According to r²SCAN+rVV10, the (201) surface of TiNb2 [P21/m] has a workfunction of 3.88 eV. According to r2SCAN meta-GGA, Co3PtGa5 [R3m] has a G-modulus of 69 GPa and a modulus of elasticity of 180 GPa. At the HSE06 hybrid DFT level, LaP5O14 [Pmna] shows a calculated E_g of 7.54 eV. At the the Boltzmann equation for a metal (r²SCAN, scaled by Ziman's formula, with PBEsol's spin-orbit correction) level, YAu8Al4 [I4/mmm] shows a phonon-limited resistivity at 77 K from the Ziman formula (r2SCAN, including any spin-orbit correction) of 8.91 micro-ohm cm. According to r²SCAN+U, RaNiO(O2) [Cmc21, orthorhombic] has a MFP above which phonons contribute half of κ_L at 300 K from the Boltzmann transport equation with r²SCAN+U of 8.5 nm and a four-phonon contribution to the total scattering rate of heat-carrying phonons at 300 K (BTE, r2SCAN+U) of 25.0 %. At the AMSET (on r²SCAN's bands) level, Ba3Zr2O7 [I4/mmm, tetragonal] (wavelength: 193, thickness: 2000, diameter: 80, bias: 5, gap: HSE06, bands: semilocal) shows an electron mobility in the photodiode of 47.4 cm²/Vs and a μ_p in the photodiode of 3.8 cm²/Vs. According to r²SCAN+rVV10, CaCdSiS4 [Ama2] has a G-modulus of 25 GPa and a modulus of elasticity of 63 GPa. At the r2SCAN meta-GGA level, LiCa2Ga2N2F [I4/mmm, tetragonal] shows an average volume per atom of 14.7 Å³/atom. Experimentally, ZnS (zincblende, F-43m) has a thermal conductivity of 26.4 W/(m K) (273 K, natural mineral). According to r2SCAN meta-GGA, wurtzite ZnS [P63mc, hexagonal] (temperature: 300) has a κ_ph ∥ c (300 K, BTE, r2SCAN) of 37.71 W m⁻¹ K⁻¹. At the DFT (PBEsol) level, Hf2Ru4CdTe [I41/amd] shows a density of 12.91 g/cm³, an E_hull (compound itself excluded from the hull) of 133 meV/atom and a density of states at the Fermi level of 0.10 per eV per atom. According to isotropic Eliashberg theory in r²SCAN, V5Ga2C3 [R-3m] has an isotropic Eliashberg T_c of 0.0 K. At the r2SCAN meta-GGA level, the (110) surface of ThSi2 [I41/amd] shows a workfunction of 3.72 eV. In the lab, RuSb2Te (alloy, Im-3) shows a thermal conductivity of 2.8 W/(m K) (295 K, less the electrons' part, measured total less Wiedemann-Franz part). According to r2SCAN meta-GGA, RuSb2Te [P21/c, monoclinic] (temperature: 300, grain: 50) has a κ_ph ∥ c (300 K, BTE, r2SCAN) of 10.33 W m⁻¹ K⁻¹ and a bulk-normalised phonon thermal conductivity κ_ph/κ_ph,bulk at grain size d = 50 nm and T = 300 K (r2SCAN) of 32 %. According to HSE06 hybrid DFT, Cu4SnP10 [R3m, rhombohedral] has a calculated minimum direct energy gap of 1.59 eV, a density of 4.11 g/cm³ and an E_hull (compound itself excluded from the hull) of -20 meV/atom. At the PBEsol, Reuss's bound at 300 K level, BaCaLa2O2F6 [P4mm, tetragonal] shows a bulk modulus in the Reuss approximation at 300 K calculated with the PBEsol functional of 84.9 GPa. At the derived from AMSET without the carriers' screening of phonons (r²SCAN's bands fitted to HSE06's, with spin-orbit coupling), and from the phonons' Boltzmann equation (r²SCAN+rVV10) level, ZnAlSbTe [R3m, rhombohedral] shows a figure of merit zT at 900 K and optimal hole doping, with κ_l scaled from its 300 K value of 0.37. According to harmonic phonons (r²SCAN+U, with PBEsol+U's Born charges), Ca2FeMo3O12 [C2/c, monoclinic] has a softest zone-centre optic mode frequency (r²SCAN+U, negative when imaginary) of 77 cm^-1, an average vibrational frequency from r2SCAN with a Hubbard U correction of 373 cm^-1, a zero-point vibrational energy (ZPVE) calculated with r2SCAN+U of 69.3 meV/atom, a phonon ω_max (r2SCAN+U) of 914 cm^-1, an average Fe force constant from r2SCAN with a Hubbard U correction of 72 N/m and an average vibrational frequency of Fe atoms (r2SCAN+U) of 132 cm^-1. According to r²SCAN+rVV10, ZnIrSbS2 [Pca21, orthorhombic] has a G-modulus of 68 GPa and a modulus of elasticity of 173 GPa. According to r2SCAN meta-GGA, Ca2Au2Pb [P4/mbm, tetragonal] has a magnetization M of 0.00 Bohr magnetons per atom. At the DFT (PBEsol) level, K2AgAu2 [Immm] (wavelength: 633, thickness: 10) shows a minimum plasma energy over polarizations of 2.77 eV, a ratio of the second-largest to the largest principal plasma energy of 0.80, a reflectivity R(λ = 633 nm) of 38 %, a Q_LSP (−ε′/ε″) at 633 nm of 0.36, a CIE 1976 lightness (L*) of 73 and a CIELAB a* of -7. At the HSE06 hybrid DFT level, Mg4CrS5 [C2/m, monoclinic] shows a calculated minimum direct energy gap of 1.91 eV. Experimentally, CuAlS2 (I-42d) has a band gap of 3.49 eV (chalcopyrite). At the r2SCAN meta-GGA level, chalcopyrite CuAlS2 [I-42d] shows a calculated E_g of 2.28 eV. At the r²SCAN+U level, Cs3Cu5O4 [P21, monoclinic] shows a density of 4.69 g/cm³ and an E_hull (compound itself excluded from the hull) of 15 meV/atom. At the r²SCAN+rVV10 level, CaNiCo2O6 [Cmcm] shows an average volume per atom of 10.9 Å³/atom. According to HSE06 hybrid DFT, Mg2SnGeN4 [I-4, tetragonal] has a calculated minimum direct energy gap of 2.96 eV and a calculated electronic band gap E_g with SOC included of 2.95 eV. According to r2SCAN meta-GGA, HgAlSbTe [R3m, rhombohedral] has a density of 6.17 g/cm³, an E_hull (compound itself excluded from the hull) of 30 meV/atom and a cohesive energy of 2.47 eV atom⁻¹. According to r2SCAN meta-GGA, GaAl2As3 [P3m1] (temperature: 300) has a κ_ph ∥ c (300 K, BTE, r2SCAN) of 37.17 W m⁻¹ K⁻¹. According to r²SCAN+rVV10, ZnZrTe [P4/nmm] has a density of 7.26 g/cm³, an E_hull (compound itself excluded from the hull) of 238 meV/atom, a cohesive energy of 3.90 eV atom⁻¹ and a density of states at the Fermi level of 0.83 per eV per atom. According to r²SCAN+U, Ac2MnO4 [P42/ncm, tetragonal] has a maximum local magnetic moment of 4.04 Bohr magnetons, a J_s of 0.00 T and a min(E_non-FM) − E_FM of -60 meV per magnetic atom. At the time-dependent r²SCAN level, AlS [Pnnm, orthorhombic] shows a position of the main maximum of −Im(1/ε) in TD-DFT of 17.3 eV. According to HSE06 with independent particles, at long wavelengths, Mg2Pd3O8 [C2/m] (wavelength: 193) has a static refractive index (HSE06, independent-particle approximation) of 2.44 and a long-wavelength birefringence in the independent-particle approximation with HSE06 bands of 0.190. At the r²SCAN+U level, NbWO5 [P4/n, tetragonal] shows a magnetization M of 0.00 Bohr magnetons per atom.